First-principles data

| formula | symmetry | case | method | remark | result | experiment |
|---|---|---|---|---|---|---|
| TlNa3I4 | #221 | - | the study of doping limits (r2SCAN+rVV10, against HSE06's band edges) | - | p-type pinning energy relative to the VBM -1.40 eV; E_C − E_F at the n-type doping limit 1.77 eV | - |
| Heusler InMnCu2 | - | (110) surface | learned potential, on a structure that it relaxed and DFT didn't | - | adsorption energy of atomic hydrogen with the structure optimized and evaluated by a machine-learning potential -0.33 eV | - |
| ZnIr3 | #139 | - | r2SCAN | - | calculated density 19.07 g/cc; cohesive energy 5.79 eV atom⁻¹; density of states at the Fermi level 0.496 per eV per atom | - |
| Ca2H2P2O8 | #5 | - | r2SCAN | - | V/N 10.7 Å³/atom | Ca2H2P2O8 (P1): volume = 11.05 Å³/atom (diffraction) |
| RhLa | #194 | - | r2SCAN | - | enthalpy of formation -0.53 eV atom⁻¹ | RhLa (Cmcm): formation enthalpy = -113 kJ/mol (298 K, high temperature calorimetry) |
| AgCaSb | #62 | (101) surface | PBE | - | electron work function 3.02 eV | - |
| CeNa2O3 | #12 | - | r2SCAN+rVV10 | - | enthalpy of formation -2.70 eV atom⁻¹ | - |
| ZnO doped with sodium (10^19.8 cm⁻³) and silicon (10^17.8 cm⁻³) at a growth temperature of 950 °C and an anion share of 1 | - | - | r2SCAN | - | E_F(300 K) 0.0869 eV; thermal ionisation energy of the acceptor 0.234 eV; log₁₀ of the concentration of compensating charges in cm⁻³ 18.09; base-10 logarithm of the equilibrium solubility in cm⁻³ 17.03; dopant chemical potential relative to saturation 0.562 eV | - |
| OsMgLu2 | #225 | - | r2SCAN+rVV10 | - | enthalpy of formation -0.22 eV atom⁻¹ | - |
| SrLaBiTe | P4/mmm | - | r2SCAN+rVV10 | - | V/N 36.6 Å³/atom | - |
| Lu2C | R-3m | - | PBE | - | enthalpy of formation -0.34 eV atom⁻¹ | - |
| BaPtAl | P213 | (110) surface | r2SCAN | - | surface energy σ 0.70 J/m^2 | - |
| Ba2Pd2Sn | C2/c | (31-1) surface | r2SCAN | - | surface energy σ 0.56 J/m^2 | - |
| half-Heusler LuPdSb | F-43m | (100) surface | r2SCAN+rVV10 | - | electron work function 3.59 eV | - |
| Zn-doped AlSb (10^18.6 cm⁻³) grown at 600 °C with an anion share of 0.55 | - | - | r2SCAN | - | log₁₀ of the free-hole density n_h in cm⁻³ 18.60; thermal ionisation energy of the acceptor 0.0334 eV; log₁₀ of the concentration of compensating charges in cm⁻³ 12.08; dopant chemical potential relative to saturation -0.602 eV | - |
| Bi8Sm3LaO18 | #3 | - | r2SCAN | 4f moments left out | magnetization M 0.00 μB/atom | - |
| RbBaPt4 | F-43m | (111) surface | r2SCAN+rVV10 | - | surface energy σ 1.11 J/m^2 | - |
| RhScGe | #62 | (100) surface | r2SCAN | - | surface energy σ 1.82 J/m^2 | - |
| PdPt3S4 | P42/m | (120) surface | r2SCAN+rVV10 | may be polar | surface energy σ 1.34 J/m^2 | - |
| Ni5Al4Si6 | I-4 | no spin | r2SCAN | - | calculated density 4.67 g/cc; cohesive energy 4.89 eV atom⁻¹; density of states at the Fermi level 0.273 per eV per atom | - |
| HfTiGa3Sb | Cmcm | - | r2SCAN | - | enthalpy of formation -0.48 eV atom⁻¹ | - |
| Ba3SbO | #221 | - | r2SCAN+rVV10 | - | V/N 31.0 Å³/atom | - |
| PdScY2 | #62 | - | r2SCAN | - | calculated density 5.24 g/cc; E_hull (compound itself excluded from the hull) 44 meV/atom; cohesive energy 4.54 eV atom⁻¹; density of states at the Fermi level 0.96 per eV per atom | - |
| Pb4RhK | #125 | - | PBE | - | V/N 32.6 Å³/atom | - |